ZrSiO4 (space group F-43m)
functional: PBE
volume: 24 Å³ per atom
experiment: ZrSiO4 (I41/amd): volume 10.97 Å³/atom (diffraction)

Si2GeN4 (space group P21/m), +1% uniaxial strain along [100]
functional: GFN1-xTB (tight binding)
volume: 12 Å³ per atom

Re₃MoS₄Te₄ (space group R3m, no. 160)
functional: PET-MAD-S 1.6 (machine-learned potential)
volume: 22 Å³ per atom

YCd₂CP (space group P4mm, no. 99)
functional: r2SCAN
volume: 20 Å³ per atom

TiBiAl2O6 (space group R3)
functional: PET-OMat-S (machine-learned potential)
volume: 11 Å³ per atom

V₂ScN₂Br (space group P-6m2, no. 187), +3% [1-100] uniaxial strain
functional: optB88-vdW
volume: 13 Å³ per atom

B1 NaBr, under biaxial strain of +1.5% in the (111) plane
functional: PBE+SOC
volume: 28 Å³ per atom
experiment: unstrained NaBr (Fm-3m): volume 26.64 Å³/atom (diffraction)

Ru-Pt compound Ru₄Pt (space group P-3m1, no. 164), under biaxial strain of -3% in the (0001) plane
functional: r2SCAN
volume: 13 Å³ per atom

GeSi3 (space group C2/m)
functional: MACE-MPA-0 (machine-learned potential)
volume: 21 Å³ per atom

SnCd₂GeAs₄ (space group Fmm2, no. 42)
functional: r2SCAN
volume: 27 Å³ per atom

Pb₄GeSn₃ (space group P2, no. 3), +1% [001] uniaxial strain
functional: PBEsol
volume: 36 Å³ per atom

rock-salt NbN
functional: PBE
volume: 11 Å³ per atom
experiment: volume 10.50 Å³/atom (diffraction)